Calculated properties

molybdenum diboride (MoB2) (space group P63/mmc)
functional: r2SCAN+rVV10
minimum optical phonon frequency ω_min at the Γ point (imaginary modes negative): 120.1 cm⁻¹

SnPtSSe3 (space group P3m1)
functional: rev-vdW-DF2
mean atomic volume: 23.1 Å³ per atom

InGa4AlN6 (space group P3m1)
functional: MACE-MPA-0 (machine-learned potential)
mean atomic volume: 12.2 Å³ per atom

beta-iron monoboride, biaxially strained by +0.8% in the (001) plane
functional: PET-OMat-S (machine-learned potential)
mean atomic volume: 8.0 Å³ per atom
expt.: unstrained FeB (Pnma): volume 8.23 Å³/atom (300 K, diffraction)

CsCl-type ScAl
functional: GGA-PBE
mean atomic volume: 19.3 Å³ per atom

LaNiGa2 (space group Cmmm), biaxially strained by +0.75% in the (001) plane
functional: DFT-LDA
theoretical energy gap: 0.00 eV

TaSnW2S8 (space group Pmm2)
functional: PBE+D3(BJ)
mean atomic volume: 19.0 Å³ per atom

α-LiH2N (space group I-4), biaxially strained by -1.5% in the (110) plane
functional: GGA-PBEsol
electron band mass: 0.55 mₑ